DFT results

crystal; symmetry; case; method; result; expt.
SiO2; P6222; +2% biaxial strain in the (11-20) plane; DFT-LDA; volume per atom 13.8 A^3/atom; unstrained SiO2 (P6222): volume 13.23 Å³/atom (diffraction)
KYCu2O4; Amm2; -; DFT-LDA; computed E_gap 0.00 eV; -